Computed values

r²SCAN predicts that O'3-sodium nickelate has a volume of 9.8 Å³ per atom. In experiments on NaNiO2 (C2/m), the volume is 9.98 Å³/atom (diffraction). r2SCAN+D4 gives Th3N4 (R-3m) a volume of 16.9 Å³ per atom. In experiments on it, the volume is 16.94 Å³/atom (diffraction). vdW-DF3-opt2 gives orthorhombic CsCdAuS$_{2}$ (Cmme) a volume of 27.7 Å³ per atom. In experiments on CsCdAuS2 (Cmme), the volume is 27.93 Å³/atom (diffraction). revPBE+D3 gives L12 Pd$_{3}$Pb a volume of 16.3 Å³ per atom. When Pd3Pb (Pm-3m) is measured, the volume is 16.16 Å³/atom (diffraction). vdW-DF2 predicts that Heusler LiPd$_{2}$Ge (Fm$\bar{3}$m) has a volume of 15.6 Å³ per atom. r2SCAN+D3 predicts that hexagonal LaOs$_{2}$ (P6$_{3}$/mmc) has a volume of 18.9 Å³ per atom. Experimentally, LaOs2 (Fd-3m) has a volume of 19.29 Å³/atom (diffraction). rVV10 gives magnetite (ferroferric oxide) (Fd$\bar{3}$m) a volume of 10.6 Å³ per atom. As measured, it has a volume of 10.60 Å³/atom (298 K, diffraction). r²SCAN predicts that CuSiO$_{3}$·H$_{2}$O dioptase has a volume of 9.9 Å³ per atom. As measured, CuSiO3·H2O (R-3) has a volume of 9.99 Å³/atom (diffraction).